Calculated properties

compound; symmetry; case; theory; remark; result; experiment
ZrNbCN; P4/mmm; 1 + 1 superlattice; PET-OMAD-S (machine-learned potential); -; volume 11.5 Å³/atom; -
C1 Hg2 Mn6 N1; P4/mmm; -; MACE-MPA-0 (machine-learned potential); -; bulk elastic modulus 119 GPa; -
C1 Mo1 N1 Ti2 W1; Imm2; 1 + 1 superlattice; r2SCAN; -; average nearest-neighbor distance around W (CN = 3) 2.070 angstrom; -
Mo2 Nb1 Ti1; C2/m; -; MACE-MPA-0 (machine-learned potential); -; formation energy from the elements -0.08 eV atom⁻¹; -
Cd2 Cl1 P1; -; sheet, two layers, parallel, Cd over a hollow; PBE+D3(BJ); -; "lattice constant a 4.300 angstrom; average distance from each atom to its closest neighbor 2.546 angstrom; z_max − z_min of the atomic positions 11.04 angstrom; center-to-center interlayer distance 7.232 angstrom"; -
ordered SnPbS0.5Se1.5; Pm; 2 + 2 superlattice; rev-vdW-DF2; -; "average nearest-neighbor distance around Sn (CN = 3) 2.823 angstrom; average nearest-neighbor distance around Pb (CN = 3) 2.987 angstrom"; -
Bi2 Pb1 Te4; -; sheet, two layers, parallel, Te over a deeper Te; rev-vdW-DF2; -; "lattice constant a 4.453 angstrom; average distance from each atom to its closest neighbor 3.146 angstrom; z_max − z_min of the atomic positions 25.47 angstrom; center-to-center interlayer distance 14.10 angstrom"; -
ordered Li3OBr0.5Cl0.5; P4/mmm; 2 + 2 superlattice; PBEsol; -; volume 11.7 Å³/atom; -
Ga1 In2 Sb3; I-4m2; -; PBE; -; formation energy from the elements -0.12 eV atom⁻¹; -
Nb1 S2; -; sheet, two layers, parallel, S over S; rVV10; -; "DOS near E_F (about ±0.2 eV) 0.640 states/eV per atom; adhesion energy between the two layers 0.329 J/m2"; -
Co1 Cu4 Ni1 Sn2; C2/m; 2 + 2 superlattice; PBE; -; formation energy from the elements 0.00 eV atom⁻¹; -
ordered Ba0.5Sr0.5TiO3; Pmm2; 1 + 1 superlattice; PBE; -; "density ρ 5.421 g/cm³; average distance from each atom to its closest neighbor 2.075 angstrom; lattice constant a 3.956 angstrom; b-axis length 7.910 angstrom; c lattice constant 4.078 angstrom; average nearest-neighbor distance around Ba (CN = 12) 2.857 angstrom"; -
fcc Pd; -; -; vdW-DF-cx; -; volume 14.7 Å³/atom; volume 14.75 Å³/atom (diffraction)
ordered Ba0.5Sr0.5PtP; P-3m1; -; PBEsol; -; "density ρ 8.291 g/cm³; average distance from each atom to its closest neighbor 2.682 angstrom; lattice constant a 4.099 angstrom; c lattice constant 9.319 angstrom; average nearest-neighbor distance around P (CN = 3) 2.367 angstrom"; -
rock-salt BaSe; Fm-3m; -; PBEsol; -; direction-averaged hole mass m_h (harmonic mean) 0.434 m_e; -
S2 Sn1; -; sheet, two layers, turned 180°, S over Sn; HSE06; -; electron affinity χ 5.05 eV; -
ordered Cd0.25Hg0.25Zn0.5Se0.5Te0.5; Pc; 2 + 2 superlattice; PBEsol; -; formation energy from the elements -0.41 eV atom⁻¹; -
Al1 Ga1 N6 Sc4; Pmmm; 1 + 1 superlattice; PBE; -; formation energy from the elements -1.40 eV atom⁻¹; -
O3 S1 Sr1; P2_1/m; -; PBEsol; -; direction-averaged hole mass m_h (harmonic mean) 2.153 m_e; -
Cu1 Fe2 Ni1 Pt4; P4/mmm; 1 + 1 superlattice; MACE-MPA-0 (machine-learned potential); not the ground state; bulk elastic modulus 215 GPa; -
HgZnSiS4; I-4; -; PBE+D3(BJ)+U; -; direction-averaged hole mass m_h (harmonic mean) 0.742 m_e; -
MgPb2ZnTe4; Cm; -; r2SCAN; -; calculated energy gap 1.47 eV; -
C1 Hg1 Mn6 N1 Zn1; P4/mmm; 2 + 2 superlattice; MACE-MPA-0 (machine-learned potential); -; "elastic stiffness constant C44 79.12 GPa; ν (Hill average) 0.257; isotropic aggregate V_P 5.198 km/s; aggregate shear-wave velocity V_S 2.971 km/s; Θ_D (elastic) 427.9 K"; -
Heusler Co2FeGe; -; -; PBE; -; magnetic moment 1.39 μB/atom; saturation moment per atom 1.39 μB (at 4.2 or 5 K)
BaSrTiSnO6; P4/mmm; 2 + 2 superlattice; PBEsol; -; formation energy from the elements -2.75 eV atom⁻¹; -
S1 Te1 W1; -; sheet; r2SCAN; doubtful; electron affinity χ 3.07 eV; -
O2 Pt1; -; sheet, two layers, parallel, O over a deeper O; vdW-DF-C09; -; VBM depth below vacuum 7.09 eV; -
C1 Sn1; P6_3mc; -; PBEsol; doubtful: it includes the strain energy of another functional's geometry; formation energy from the elements 0.75 eV atom⁻¹; -
Ag; C2/m; -; r2SCAN; -; DOS near E_F (about ±0.4 eV) 0.260 states/eV per atom; -
H3 Mg1 Tl1; Pm-3m; -; PBE; -; direction-averaged hole mass m_h (harmonic mean) 0.411 m_e; -
ordered In0.5Ga0.5Se0.5Te0.5; -; sheet, two layers, parallel, Se over a hollow; r2SCAN+rVV10; doubtful; electron affinity χ 3.62 eV; -
Li2Ag4SnGe; P4/nmm; 2 + 2 superlattice; PET-OMat-S (machine-learned potential); -; volume 17.7 Å³/atom; -